DFT results

| compound | space group | system | theory | remark | result | observed |
|---|---|---|---|---|---|---|
| monoclinic As2SeSBr2 | Pm, No. 6 | - | HSE06+D3 | - | a-axis length 6.419 Å; lattice parameter b 3.745 Å; unit-cell parameter c 6.677 Å; ρ 4.353 g/cc; nearest-neighbor distance averaged over all atoms 2.499 Å; lattice angle β of the conventional cell 90.93 deg | - |
| orthorhombic Hf4Zr2FeAs2 | Amm2, No. 38 | - | DFT-r2SCAN | - | a-axis length 3.499 Å; lattice parameter b 12.95 Å; unit-cell parameter c 7.493 Å; ρ 10.78 g/cc; nearest-neighbor distance averaged over all atoms 2.719 Å | - |
| orthorhombic Ga3Al3N5P | Pmm2, No. 25 | uniaxially strained by -1.5% along [010] | DFT-r2SCAN | - | a-axis length 3.265 Å; lattice parameter b 3.226 Å; unit-cell parameter c 13.78 Å; ρ 4.475 g/cc; nearest-neighbor distance averaged over all atoms 1.959 Å; minimum distance from Ga to its nearest neighbors 1.964 Å | - |
| tetragonal CuAl8 | I4/mmm, No. 139 | - | DFT-r2SCAN | - | a-axis length 8.380 Å; unit-cell parameter c 3.937 Å; ρ 3.356 g/cc; nearest-neighbor distance averaged over all atoms 2.743 Å; minimum distance from Cu to its nearest neighbors 2.755 Å; largest Cu–ligand distance in the first coordination shell 2.759 Å | - |
| trigonal CaMn2Sb2 | P-3m1, No. 164 | - | DFT-PBEsol | not the ground state; doubtful | a-axis length 4.187 Å; unit-cell parameter c 7.574 Å | a = 4.52, c = 7.456 Å (single crystal, 120 K, single-crystal XRD) |
| tetragonal MoCo4Al5 | P4/mmm, No. 123 | - | DFT-r2SCAN | - | a-axis length 2.818 Å; unit-cell parameter c 15.10 Å; ρ 6.461 g/cc; nearest-neighbor distance averaged over all atoms 2.467 Å; minimum distance from Mo to its nearest neighbors 2.766 Å; largest Mo–ligand distance in the first coordination shell 2.818 Å | - |
| orthorhombic IrGa2O6 | Pnnm, No. 58 | uniaxially strained by +1% along [100] | DFT-r2SCAN | - | a-axis length 4.546 Å; lattice parameter b 5.158 Å; unit-cell parameter c 8.333 Å; ρ 7.269 g/cc; nearest-neighbor distance averaged over all atoms 1.933 Å; minimum distance from Ir to its nearest neighbors 1.926 Å | - |
| monoclinic SrLaAgSe3 | C2/m, No. 12 | -0.75% equibiaxial strain in (010) | DFT-HSE06 | - | a-axis length 18.68 Å; lattice parameter b 4.270 Å; unit-cell parameter c 8.654 Å; ρ 5.669 g/cc; nearest-neighbor distance averaged over all atoms 2.883 Å; minimum distance from Ag to its nearest neighbors 2.680 Å | - |
| 1T-VSe2 | - | pressurized to 1.5 GPa | rVV10 | - | a-axis length 3.390 Å; unit-cell parameter c 6.050 Å; ρ 5.761 g/cc; nearest-neighbor distance averaged over all atoms 2.509 Å; minimum distance from V to its nearest neighbors 2.509 Å; largest V–ligand distance in the first coordination shell 2.509 Å | VSe2 (CdI2 type (C6), P-3m1) at ambient pressure: a = 3.36, c = 6.13 Å |
| monoclinic Ba3In2As2P2 | Cm, No. 8 | -0.75% equibiaxial strain in (001) | DFT-HSE06 | - | a-axis length 14.80 Å; lattice parameter b 4.395 Å; unit-cell parameter c 10.26 Å; ρ 5.139 g/cc; nearest-neighbor distance averaged over all atoms 2.785 Å; minimum distance from Ba to its nearest neighbors 3.149 Å | - |
| UGeSe | I4/mmm | +0.5% uniaxial strain along [001] | DFT-PBEsol | - | a-axis length 3.903 Å; unit-cell parameter c 16.13 Å; ρ 10.53 g/cc; nearest-neighbor distance averaged over all atoms 2.818 Å; minimum distance from Se to its nearest neighbors 2.847 Å; largest Se–ligand distance in the first coordination shell 2.920 Å | unstrained UGeSe (UGeTe type, I4/mmm): a = 3.932, c = 16.966 Å; unstrained UGeSe (phase not stated): density 9.86 g/cm³ (tetragonal, calculated from lattice parameters) |
| tetragonal In3P2Sb | I4/mmm, No. 139 | pressurized to 3 GPa | DFT-r2SCAN | - | a-axis length 4.007 Å; unit-cell parameter c 16.82 Å; ρ 6.497 g/cc; nearest-neighbor distance averaged over all atoms 2.701 Å; minimum distance from Sb to its nearest neighbors 2.833 Å; largest Sb–ligand distance in the first coordination shell 2.960 Å | - |
| HfTe5 | Cmcm | +3% uniaxial strain along [001] | r²SCAN+D3(BJ) | - | a-axis length 3.952 Å; unit-cell parameter c 14.07 Å; ρ 6.636 g/cc; nearest-neighbor distance averaged over all atoms 2.882 Å; minimum distance from Te to its nearest neighbors 2.755 Å; largest Te–ligand distance in the first coordination shell 3.689 Å | HfTe5 (Cmcm): a = 3.974, b = 14.492, c = 13.73 Å (diffraction, on the paper's own axes); unstrained HfTe5 (Cmcm): density 6.806 g/cm³ (298 K, pycnometry) |
| trigonal Zr2TiVS8 | P-3m1, No. 164 | - | r²SCAN+D3(BJ) | - | a-axis length 3.522 Å; unit-cell parameter c 22.86 Å; ρ 3.636 g/cc; nearest-neighbor distance averaged over all atoms 2.481 Å; minimum distance from S to its nearest neighbors 2.418 Å; largest S–ligand distance in the first coordination shell 2.532 Å | - |
| Ga3Al4P6As | R3m | +1.2% biaxial strain in the (0001) plane | DFT-HSE06 | - | a-axis length 3.927 Å; unit-cell parameter c 66.26 Å; ρ 3.254 g/cc; nearest-neighbor distance averaged over all atoms 2.375 Å; minimum distance from As to its nearest neighbors 2.423 Å; largest As–ligand distance in the first coordination shell 2.452 Å | - |
| tetragonal MoPt5Cu4 | P4/mmm, No. 123 | -2% equibiaxial strain in (001) | DFT-r2SCAN | - | a-axis length 2.710 Å; unit-cell parameter c 18.63 Å; ρ 16.09 g/cc; nearest-neighbor distance averaged over all atoms 2.656 Å; minimum distance from Mo to its nearest neighbors 2.710 Å; largest Mo–ligand distance in the first coordination shell 2.739 Å | - |
| C7H11NO5 | P-1 | +1% uniaxial strain along [010] | r²SCAN+D3(BJ) | - | a-axis length 6.598 Å; lattice parameter b 7.070 Å; unit-cell parameter c 9.691 Å; ρ 1.520 g/cc; nearest-neighbor distance averaged over all atoms 1.093 Å; minimum distance from C to its nearest neighbors 1.079 Å | - |
| α-CF4 | - | pressurized to 8 GPa | HSE06+D3 | - | a-axis length 7.749 Å; lattice parameter b 3.785 Å; unit-cell parameter c 7.368 Å; ρ 3.071 g/cc; nearest-neighbor distance averaged over all atoms 1.319 Å; minimum distance from C to its nearest neighbors 1.319 Å | CF4 (C2/c): a = 8.435, b = 4.32, c = 8.48 Å (diffraction, on the paper's own axes) |
| tetragonal La2CuIrAs2O2 | P-4m2, No. 115 | - | DFT-r2SCAN | - | a-axis length 4.146 Å; unit-cell parameter c 8.490 Å; ρ 8.139 g/cc; nearest-neighbor distance averaged over all atoms 2.415 Å; minimum distance from Ir to its nearest neighbors 2.441 Å; largest Ir–ligand distance in the first coordination shell 2.441 Å | - |
| monoclinic Mn2Au5 | C2/m, No. 12 | non-spin-polarized | DFT-r2SCAN | doubtful: two programs disagree under PBEsol | a-axis length 8.840 Å; lattice parameter b 4.277 Å | - |
| MgZn2HgTe4 | I-4 | - | DFT-HSE06 | - | a-axis length 6.343 Å; unit-cell parameter c 12.57 Å; ρ 5.688 g/cc; nearest-neighbor distance averaged over all atoms 2.703 Å | - |
| orthorhombic Ba4NiAgO8 | Cmmm, No. 65 | uniaxially strained by +2% along [100] | DFT-r2SCAN | - | a-axis length 5.868 Å; lattice parameter b 12.96 Å; unit-cell parameter c 5.714 Å; ρ 6.448 g/cc; nearest-neighbor distance averaged over all atoms 2.163 Å; minimum distance from Ba to its nearest neighbors 2.623 Å | - |
| orthorhombic Ir3Co4 | Immm, No. 71 | pressurized to 9 GPa | DFT-PBEsol | - | a-axis length 2.585 Å; lattice parameter b 3.507 Å; unit-cell parameter c 17.86 Å; ρ 16.67 g/cc; nearest-neighbor distance averaged over all atoms 2.502 Å; minimum distance from Co to its nearest neighbors 2.481 Å | - |
| rhombohedral PbB2HfO6 | R-3, No. 148 | - | DFT-r2SCAN | - | a-axis length 5.062 Å; unit-cell parameter c 16.54 Å; ρ 6.831 g/cc; nearest-neighbor distance averaged over all atoms 1.569 Å | - |